{"compound": "LuScAl2O6", "space_group": "R32", "method": "PBE", "direction-averaged hole mass mh (harmonic mean) [mₑ]": 0.885}
{"compound": "ZrVAl6", "space_group": "P4/mmm", "system": "+1.5% shear strain between [110] and [001]", "method": "MACE-MPA-0 (machine-learned potential)", "E(ε) − E(0) [meV atom⁻¹]": 0.880, "stress in shear [GPa]": 1.188}
{"compound": "Mo6NiS8", "space_group": "R-3", "method": "LDA", "remark": "doubtful", "electronic DOS in a window of about ±0.4 eV centered on the Fermi energy [states/eV per atom]": 0.675, "spin polarisation in the vicinity of the Fermi level [%]": -6.73}
{"compound": "VFe5Co4", "space_group": "P4/mmm", "method": "r²SCAN", "remark": "doubtful", "electronic DOS in a window of about ±0.2 eV centered on the Fermi energy [states/eV per atom]": 0.469, "spin polarisation in the vicinity of the Fermi level [%]": -24.82, "highest spin magnetic moment among all atomic sites [μB]": 3.005}
{"compound": "cubic ZrN", "system": "+2% uniaxial strain along [110]", "observed": "unstrained ZrN (Fm-3m): volume 11.99 Å³/atom (diffraction)", "method": "PBEsol", "mean atomic volume [A^3/atom]": 12}
{"compound": "RuMoN2", "space_group": "P-6m2", "method": "PBE+D2", "electronic DOS in a window of about ±0.2 eV centered on the Fermi energy [states/eV per atom]": 0.838, "average Fermi velocity [10⁵ m/s]": 3.186}
{"compound": "Ca2WTeO8", "space_group": "I-4", "system": "-3% biaxial strain in the (100) plane", "method": "r²SCAN", "theoretical energy band gap [eV]": 3.5}
{"compound": "zircon-type YPO4", "observed": "highest zone-centre phonon 1056 cm⁻¹ (295 K, micro-Raman)", "method": "LDA", "remark": "without LO-TO splitting", "top zone-centre optical mode [1/cm]": 1060}
{"compound": "elpasolite K2NaAlF6", "method": "PBEsol", "CBM effective mass [mₑ]": 0.53}
{"compound": "Na6Cr7O14", "space_group": "R-3", "method": "PBE+U", "E_form [eV/atom]": -2.2}
{"compound": "Ga2AlN3", "space_group": "Imm2", "system": "+2% uniaxial strain along [010], other dimensions held", "method": "r²SCAN", "avg. NN distance rNN [Å]": 1.919, "smallest first-neighbour distance of aluminum [Å]": 1.901, "longest Al–neighbour distance in the first coordination sphere [Å]": 1.903}
{"compound": "Mg2GeO4", "space_group": "P-3m1", "method": "PBE", "E_form [eV/atom]": -2.3}
{"compound": "chalcopyrite ZnSiAs2", "space_group": "I-42d", "observed": "smallest direct gap 2.13 eV (300 K, A transition, electroreflectance)", "method": "PBEsol", "theoretical lowest direct bandgap [eV]": 1.031}
{"compound": "GaAl2N3", "space_group": "P3m1", "system": "+2% biaxial strain in the (11-20) plane, other dimensions held", "observed": "GaAl2N3 (alloy, P63mc): refractive index 2.211 (film, along c, prism coupling at 632.8 nm)", "method": "PBEsol", "lowest zone-centre optic mode frequency (negative when imaginary) [1/cm]": 145.4, "direction-averaged optical dielectric constant": 5.113, "zero-frequency electronic refractive index (directional average)": 2.261}
{"compound": "galena (PbS)", "space_group": "Fm-3m", "system": "+3.6% shear strain between [001] and [110]", "method": "PBE", "E(ε) − E(0) [meV atom⁻¹]": 2.203, "stress in shear [GPa]": 0.722}
{"compound": "HfZr2SiO8", "space_group": "R-3m", "method": "MACE-MPA-0 (machine-learned potential)", "single-crystal elastic constant C44 [GPa]": 180.5, "Poisson's ratio (Hill)": 0.356, "longitudinal sound speed in the polycrystalline material [km/s]": 6.956, "vt (polycrystal) [km/s]": 3.289, "ΘD (elastic) [K]": 504.4}